DFT results

Within r2SCAN meta-GGA, BaB₂O₃F₂ (C2) is found to have a volume of 11.1 Å³/atom.
Pb₃CdTe₄ (Pm-3m) was studied in r2SCAN+rVV10, where its volume equals 32.5 Å³/atom.
(NF₄)(HF₂) (I-4m2) was studied in r2SCAN+D4, where its volume equals 12.6 Å³/atom.
Within r2SCAN+rVV10, YTiO₂N (P6₃/mmc) is found to have a volume of 12.4 Å³/atom.
Within r2SCAN meta-GGA, PbMoO4 (Cmcm) is found to have a volume of 17.0 Å³/atom. When PbMoO4 (I41/a) is measured, the volume is 14.88 Å³/atom (diffraction).
Ag₂SbTe₃ (P-3m1) was studied in r2SCAN+rVV10, where its volume equals 26.5 Å³/atom.
Li2Mg2Pt (R-3m) was studied in r2SCAN+rVV10, where its volume equals 16.7 Å³/atom.
Within r2SCAN meta-GGA, K2LaNb2O7 (I4/mmm) is found to have a volume of 14.5 Å³/atom.
Within r2SCAN meta-GGA, Li₂Ca₃AgSb₃ (Amm2) is found to have a volume of 24.9 Å³/atom.
ThCuGeP (P4/nmm) was studied in r2SCAN meta-GGA, where its volume equals 19.2 Å³/atom.
AgBr (silver bromide) (Cmcm) was studied in r2SCAN+rVV10, where its volume equals 23.8 Å³/atom. In experiments on AgBr (Fm-3m), the volume is 24.07 Å³/atom (diffraction).
ordered In₀.₅Ga₁.₅O₃ (R3) was studied in HSE06 hybrid DFT, where its volume equals 10.3 Å³/atom.
Within DFT (PBEsol), PdPtIn2 (Fm-3m) is found to have a volume of 17.3 Å³/atom.
Mg₅CuSn₃ (P3m1) was studied in r2SCAN meta-GGA, where its volume equals 24.4 Å³/atom.
BaNiSi (Pnma) was studied in r2SCAN+rVV10, where its volume equals 24.2 Å³/atom.
Within DFT (PBEsol), Ca2ThN4 (C2/m) is found to have a volume of 14.6 Å³/atom.
alpha-PbSnF4 (P4/nmm) was studied in r2SCAN+rVV10, where its volume equals 15.6 Å³/atom.
Within r2SCAN meta-GGA, Y₃PbN (Pm-3m) is found to have a volume of 22.3 Å³/atom.
Cd₃ZrSe₂Cl₆ (P2) was studied in HSE06+D3, where its volume equals 27.4 Å³/atom.
RbSb₄F₁₃ (I-4) was studied in r2SCAN meta-GGA, where its volume equals 16.8 Å³/atom. Experimentally, RbSb4F13 (I4/m) has a volume of 16.92 Å³/atom (diffraction).
TlAsSe₂ (R-3m) was studied in r2SCAN+rVV10, where its volume equals 25.3 Å³/atom. In the lab, TlAsSe2 (P21/c) shows a volume of 27.29 Å³/atom (293 K, diffraction).
TmIr3B2 (P6/mmm) was studied in r2SCAN meta-GGA, where its volume equals 13.2 Å³/atom.
CsWO₃(OH) (P2₁/c) was studied in r2SCAN meta-GGA, where its volume equals 18.6 Å³/atom.
LiN (I-4m2) was studied in r2SCAN meta-GGA, where its volume equals 8.9 Å³/atom.